Computed values

Compound & Space group & System & Theory & Remark & Result & measured \\
\hline
trigonal Sn2ZrS4Te2 & P-3m1, #164 & - & WC & - & density of states within about 0.2 eV of the Fermi level 0.295 states/eV per atom & - \\
tetragonal calcium hafnium niobium oxide (CaHfNb2O8) & I-4m2, #119 & - & HSE06 & - & formation energy -3.04 eV/atom & - \\
monoclinic copper nickel oxide (Cu2NiO2) & C2/c, #15 & ↑↓↑↓ spin order & HSE06 & - & magnetic moment 0.00 μB/atom & - \\
rhombohedral intermetallic La4Ag2CdGa & R-3m, #166 & - & PET-OMat-S (machine-learned potential) & - & bulk modulus 48 GPa & - \\
monoclinic PdTeI2 & P21/m, #11 & [100], [010] shear strain component = +2.25% & rev-vdW-DF2 & - & energy relative to the unstrained cell 0.829 meV/atom; shear stress 0.386 GPa & - \\
cubic intermetallic Rh7Li & Fm-3m, #225 & - & PET-OMat-S (machine-learned potential) & - & formation energy -0.05 eV/atom & - \\
orthorhombic intermetallic InSnBi & Pnma, #62 & - & LAK & - & theoretical band gap 0.00 eV & - \\
tetragonal aluminum bismuth antimonide (Al4Bi3Sb) & I4mm, #107 & - & r2SCAN & doubtful: it relaxed to a cell whose proportions differ from the given one's by over 8% & elastic constant C33 11.28 GPa; elastic constant C44 6.99 GPa; Poisson's ratio (Hill average) 0.260; longitudinal speed of sound in a polycrystal 2.303 km/s; transverse speed of sound in a polycrystal 1.311 km/s; elastic Debye temperature 138.9 K & - \\
hexagonal rhenium oxide (ReO3) & P6/mmm, #191 & - & r2SCAN & - & theoretical band gap 0.00 eV & ReO3 (phase not stated): band gap 0 eV (metallic, no gap) \\
trigonal intermetallic Ir3Ni2Cu & P3m1, #156 & - & r2SCAN & - & volume 12.9 Å³/atom & - \\
rhombohedral intermetallic Nb2V3Mo & R-3m, #166 & ε_biax = -3% in the (0001) plane, all other strains zero & mBEEF & doubtful: the average over energy may be far from the value at the Fermi level itself, and can even change the other way & density of states within about 0.2 eV of the Fermi level 0.727 states/eV per atom & - \\
triclinic C10H8Br2F2N2Pd & P-1, #2 & - & HISS+SOC & doubtful & hole mass (harmonic mean over directions) 1.690 m_e & - \\
tetragonal intermetallic WAl8 & I4/mmm, #139 & - & PBEsol+SOC & - & theoretical band gap 0.00 eV & - \\
L12 TiIr3 & Pm-3m, #221 & pressurized to 2 GPa & HSE06 & - & volume 14.0 Å³/atom & TiIr3 (Pm-3m) at ambient pressure: volume 14.21 Å³/atom (diffraction) \\
tetragonal Mg2SnSiAs4 & I-4, #82 & under biaxial strain of -2% in the (100) plane & r2SCAN & - & hole mass (harmonic mean over directions) 0.316 m_e; median energy of the optical transitions 4.261 eV; energy relative to the unstrained cell 5.538 meV/atom; mean in-plane stress, positive in tension -1.763 GPa & - \\
orthorhombic intermetallic MoCo5PtAl & Amm2, #38 & - & rSCAN & doubtful & magnetic moment 0.64 μB/atom & - \\